First-principles data

HSE06 hybrid DFT predicts that Li6PdSc2O7 (P-1) has a calculated band-gap energy of 4.07 eV.
DD-r²SCANH with spin-orbit coupling predicts that CaBi2O6 (P-31m) has a calculated band-gap energy of 3.53 eV.
DD-r²SCANH with spin-orbit coupling predicts that AgVO3 (Fmmm) has a calculated band-gap energy of 2.90 eV.
HSE06 hybrid DFT predicts that BaIn2P2 (P63/mmc) has a calculated band-gap energy of 0.79 eV.
Measurements on Ge2SeS (alloy, Pnma) find a band gap of 1.38 eV (polarised absorption and photoreflectance). HSE06 hybrid DFT predicts that Ge2SeS (R3m) has a calculated band-gap energy of 0.67 eV.
DD-r²SCANH with spin-orbit coupling gives Na2W2O7 (Ima2) a calculated band-gap energy of 4.15 eV.
G0W0 with spin-orbit coupling gives ZnSiO3 (Pbca) a calculated band-gap energy of 6.68 eV.
HSE06 hybrid DFT gives RbKTe2 (Pbam) a calculated band-gap energy of 0.79 eV.